compound & space group & system & measured & method & V/N [Å³ per atom] \\
\hline
MnCo3 & Fm-3m, #225 & - & - & DFT-r2SCAN & 11.5 \\
BCN & Imm2, #44 & - & - & DFT-r2SCAN & 5.8 \\
Na3LaOs2Si2O12 & P21, #4 & - & - & DFT-HSE06 & 12.6 \\
Pd3Sb2S6 & R-3m, #166 & ISPIN = 1 & - & vdW-DF3-opt2 & 26.7 \\
La2NbO4 & I-4m2 & - & - & DFT-r2SCAN & 16.6 \\
BiMoSbSe5 & P1 & - & - & r2SCAN+rVV10 & 27.8 \\
La2MgNiO5 & P21/m, #11 & - & - & r2SCAN+U & 13.6 \\
VCr2C2 & Cmcm & - & volume = 9.27 Å³/atom (diffraction) & DFT-r2SCAN & 9.6 \\